DFT results

- F$_{5}$Fr$_{2}$Rh in No. 123: rMS-RPBEl maximum atom-resolved spin moment 0.000 Bohr magnetons
- NdOF in P4/nmm: r²SCAN maximum atom-resolved spin moment 2.900 Bohr magnetons
- L12 Co$_{3}$Ti, -2.4% biaxial strain in the (110) plane: GGA-PBEsol maximum atom-resolved spin moment 0.177 Bohr magnetons
- F$_{6}$Li$_{2}$MoNa in No. 148, +3% uniaxial strain along [0001], other dimensions held: GGA-PBEsol maximum atom-resolved spin moment 1.929 Bohr magnetons, ΔE vs. the undeformed cell 3.431 meV per atom, applied uniaxial stress (σ > 0 for tension) 3.015 GPa
- CaMn$_{2}$O$_{5}$ in No. 59: SOGGA maximum atom-resolved spin moment 2.496 Bohr magnetons
- Ca$_{2}$MnO$_{6}$Te in No. 225: SCAN (remark: not the ground state) maximum atom-resolved spin moment 1.995 Bohr magnetons
- Hf$_{2}$S$_{3}$Se$_{3}$V in No. 156: HSE maximum atom-resolved spin moment 1.269 Bohr magnetons
- Ba$_{2}$MnO$_{6}$Te in No. 225: HSEsol (remark: not the ground state) maximum atom-resolved spin moment 4.396 Bohr magnetons [observed: ordered moment 4.34 μB (for Mn, 2.1 K, neutron powder diffraction)]